First-principles data

DD-r²SCANH gives 2H-Se2W a calculated largest spacing between adjacent energy levels near the Fermi level of 1.476 eV and a calculated E_LUMO − E_HOMO of 1.476 eV. Experimentally, it has a band gap of 1.3 eV (2H, time-resolved ARPES).
r²SCAN0 predicts that Zn incorporated on the Ga sublattice in perovskite GaO3Y (No. 62) (1/8 substitution) has a calculated largest spacing between adjacent energy levels near the Fermi level of 5.082 eV, a calculated E_LUMO − E_HOMO of 1.647 eV, a net magnetic moment of the simulation cell (spin only) of 1 Bohr magnetons and a largest on-site spin moment of 0.212 Bohr magnetons.